{"compound": "orthorhombic ZrNb₂N₃", "space_group": "Immm", "system": "-1.2% biaxial strain in the (100) plane", "method": "GGA-PBE", "average DOS within approximately ±0.2 eV of the Fermi level [states/eV per atom]": 0.391, "total energy per atom referenced to zero strain [meV/atom]": 6.177, "direction-averaged in-plane stress σip (positive for tension) [GPa]": -6.944}
{"compound": "rhombohedral Cd₄SSeTe₂", "space_group": "R3m", "method": "Stillinger-Weber (force field)", "frequency of the lowest Γ-point optical mode (negative values denote imaginary frequencies) [cm-1]": 41.75}
{"compound": "Fe4Se3Te", "space_group": "Pmm2", "system": "+2% biaxial strain in the (001) plane, other dimensions held", "method": "GGA-PBEsol", "magnetic moment [μB/atom]": 1.00}
{"compound": "wurtzite AlAs", "method": "MACE-MPA-0 (machine-learned potential)", "c44 [GPa]": 29.13, "Poisson's ratio (Voigt–Reuss–Hill average)": 0.323, "empirical-model Hv [GPa]": 5.205, "longitudinal acoustic velocity (polycrystalline average) [km s⁻¹]": 6.046, "isotropic aggregate VS [km s⁻¹]": 3.095, "Debye temperature from elastic constants [K]": 360.3, "experimental value": "AlAs (F-43m): longitudinal speed of sound = 5.7 km/s (approximate, derived from GaAs/AlAs superlattice line frequencies with elastic model, along growth axis, Raman folded acoustic phonons); AlAs (cubic, F-43m): Debye temperature = 417 K (300 K); AlAs (sphalerite, F-43m): microindentation hardness = 500 kgf/mm²; AlAs (zincblende, F-43m): Poisson's ratio = 0.3"}
{"compound": "cubic Tb₃Al", "space_group": "Pm3̄m", "system": "-1% uniaxial strain along [111]", "method": "rSCAN", "magnetic moment [μB/atom]": 4.94}
{"compound": "monoclinic Zr₃WGe₃Si₅", "space_group": "P2", "method": "GGA-PBE", "cell volume per atom [Å^3/atom]": 16.4}
{"compound": "orthorhombic PbMnCl₆", "space_group": "Pmma", "method": "LDA", "cell volume per atom [Å^3/atom]": 23.6}
{"compound": "CdSnF6", "space_group": "R-3", "method": "GGA-PBEsol", "mass density [g/cc]": 4.715, "nearest-neighbor distance averaged over all atoms [Å]": 2.009, "lattice parameter a [Å]": 5.348, "c-axis lattice parameter [Å]": 14.72, "mean distance d_avg of the 6 nearest atoms from the Cd site [Å]": 2.219, "experimental value": "a = 5.37, c = 14.47 Å (diffraction)"}
{"compound": "hexagonal MoPb₂", "space_group": "P6₄22", "system": "-2.25% uniaxial strain along [1-100], other dimensions held", "method": "GGA-PBE", "total energy per atom referenced to zero strain [meV/atom]": 4.922, "axial stress under uniaxial loading (tensile positive) [GPa]": -3.264}
{"compound": "CdHg2Te3", "space_group": "Imm2", "system": "-2% biaxial strain in the (010) plane", "method": "PET-OMat-S (machine-learned potential)", "cell volume per atom [Å^3/atom]": 35.9}
{"compound": "cubic Cs₂CdPbI₆", "space_group": "Fm3̄m", "method": "LDA", "effective mass of electrons [mₑ]": 0.19}
{"compound": "TaMoS3Se", "space_group": "P3m1", "system": "+1% biaxial strain in the (0001) plane, other dimensions held", "method": "rev-vdW-DF2", "calculated Eg [eV]": 0.00}
{"compound": "rhombohedral Mn₂TiSnO₆", "space_group": "R3", "method": "GGA-PBE", "cell volume per atom [Å^3/atom]": 11.5}
{"compound": "β-Si₃N₄", "system": "-2.4% biaxial strain in the (0001) plane", "method": "GGA-PBEsol", "strain perpendicular to the (0001) plane [%]": 1.179}
{"compound": "InBN2", "space_group": "P-4m2", "system": "+1.5% uniaxial strain along [110]", "method": "revTPSS", "total energy per atom referenced to zero strain [meV/atom]": 1.140, "axial stress under uniaxial loading (tensile positive) [GPa]": 2.815}
{"compound": "rhombohedral GeSc₂Te₄", "space_group": "R3̄m", "method": "PET-MAD-S 1.6 (machine-learned potential)", "E_f [eV per atom]": -0.36}
{"compound": "Sr2Fe2O5", "space_group": "P4/mmm", "system": "spins ferromagnetic", "method": "GGA-PBEsol", "calculated Eg [eV]": 0.00, "experimental value": "Sr2Fe2O5 (Ima2): band gap = 2.0 eV (film, optical transmission edge)"}
{"compound": "tetragonal ordered HgS₀.₅Te₀.₅", "space_group": "P4̄m2", "system": "+0.5% uniaxial strain along [001]", "method": "GGA-PBEsol", "cell volume per atom [Å^3/atom]": 29.9}
{"compound": "orthorhombic Zr₃N₂O₃", "space_group": "Cmc2₁", "system": "-1% biaxial strain in the (100) plane", "method": "GGA-PBEsol", "cell volume per atom [Å^3/atom]": 14.0}
{"compound": "tetragonal TaGe₂", "space_group": "I4/mmm", "system": "+1% uniaxial strain along [100]", "method": "GGA-PBEsol", "remark": "without LO-TO splitting", "highest-frequency Γ mode without LO–TO splitting [cm-1]": 227}
{"compound": "B1 LaP", "method": "LDA", "E_f [eV per atom]": -1.57, "experimental value": "formation enthalpy = -72.2 kcal/mol (NaCl type)"}
{"compound": "CaCl₂", "system": "nanosheet", "method": "r²SCAN", "electron affinity (EA) [eV]": 2.15}
{"compound": "orthorhombic CdIn₂S₄", "space_group": "Fmm2", "method": "r²SCAN", "cell volume per atom [Å^3/atom]": 25.9, "experimental value": "CdIn2S4 (Fd-3m): volume = 22.48 Å³/atom (diffraction)"}
{"compound": "β-PbO₂", "system": "-2% uniaxial strain along [001]", "method": "SevenNet-l3i5 (machine-learned potential)", "cell volume per atom [Å^3/atom]": 14.6, "experimental value": "unstrained PbO2 (P42/mnm): volume = 13.88 Å³/atom (diffraction)"}